Simulation summary

Compound & Symmetry & Case & observed & Method & Remark & Result \\
\hline
V5Te4 & C2/m & - & - & r2SCAN+rVV10 & - & formation enthalpy -0.53 eV per atom \\
Ir1 O12 Sb6 & No. 148 & - & - & r2SCAN & - & maximum magnetic moment on an individual atom 1.02 μB; magnetic polarization J 0.00 T; energy advantage of parallel spin alignment over the best alternative arrangement -61 meV per magnetic atom \\
Ga1 O6 Sc3 & No. 206 & (1 1 1)-oriented surface & - & r2SCAN+rVV10 & - & E_vac − E_VBM (semilocal DFT) 6.80 eV; E_vac − E_CBM (semilocal DFT) 3.54 eV \\
Ag2 Al2 La1 & No. 129 & (1 1 2)-oriented surface & - & the study of adsorption in HSE06 (starting from r2SCAN's structures) & - & hybrid-DFT (HSE06) adsorption energy for *O -2.126 eV \\
Ga3 Pd1 Sr1 & No. 63 & (1 1 0)-oriented surface & - & r2SCAN & - & electron work function 3.87 eV \\
Cr & No. 229 & treated as non-magnetic & - & r2SCAN+rVV10 & - & formation enthalpy 0.24 eV per atom \\
Ca1 Mg1 P2 Zn1 & No. 156 & (11-20)-oriented surface & - & r2SCAN & - & surface energy per unit area 0.85 J/m2 \\
orthorhombic TiNiSi & - & (2 0 1)-oriented surface, treated as non-magnetic & - & r2SCAN & - & surface energy per unit area 2.62 J/m2 \\
ordered Ba0.5Sr0.5O2 & No. 12 & - & - & r2SCAN & - & formation enthalpy -2.06 eV per atom \\
HfV3O9 & P21/c & - & - & r2SCANh & the magnetic order is undecided & maximum magnetic moment on an individual atom 0.66 μB; magnetic polarization J 0.00 T; energy advantage of parallel spin alignment over the best alternative arrangement -1 meV per magnetic atom \\
ordered Mg2In2.5Ga0.5 & No. 2 & - & - & r2SCAN+rVV10 & - & magnetization M 0.00 Bohr magnetons per atom \\
As2 Gd1 Li3 & No. 164 & (01-11)-oriented surface & - & r2SCAN & - & surface energy per unit area 0.67 J/m2 \\
Ba1 Cu2 S4 Sn1 & No. 152 & - & - & a calculation of effective masses (r2SCAN on HSE06's structure, without spin-orbit coupling) & - & splitting between the top two valence bands at the VBM 0.06 eV \\
Cr1 O6 Sb1 Sr2 & No. 87 & - & Cr1 O6 Sb1 Sr2 (P-1): ordered moment = 2.368 μB (for Cr, 2 K, neutron powder diffraction) & r2SCAN+U & - & maximum magnetic moment on an individual atom 2.43 μB; magnetic polarization J 0.00 T; energy advantage of parallel spin alignment over the best alternative arrangement -3 meV per magnetic atom \\
Ag16 Co1 Hg8 S24 Se8 Sn7 & No. 8 & - & - & HSE06 & - & calculated bandgap 0.00 eV \\
As7 Mn1 S8 Si8 & No. 1 & (0 1 -1)-oriented surface & - & r2SCAN+rVV10 & - & surface energy per unit area 0.20 J/m2 \\